Computed values

rhombohedral GaS in R-3m
functional: DD-r2SCANH
calculated largest energy gap near the Fermi level: 2.883 eV
calculated highest occupied to lowest unoccupied eigenvalue gap: 2.883 eV
observed: GaS (3-layer polytype, R-3m): band gap = 2.55 eV (film, room-temperature photoluminescence)

beta-NaFeO2-type ZnGeN$_{2}$
functional: HSE06
calculated largest energy gap near the Fermi level: 3.229 eV
calculated highest occupied to lowest unoccupied eigenvalue gap: 3.229 eV
observed: band gap = 3.3 eV (orthorhombic)

In5AlSb6 in P-4m2
functional: HSE06
calculated largest energy gap near the Fermi level: 0.567 eV
calculated highest occupied to lowest unoccupied eigenvalue gap: 0.567 eV

orthorhombic Ba2SiO4 in Pnma
functional: HISS
calculated largest energy gap near the Fermi level: 7.229 eV
calculated highest occupied to lowest unoccupied eigenvalue gap: 7.229 eV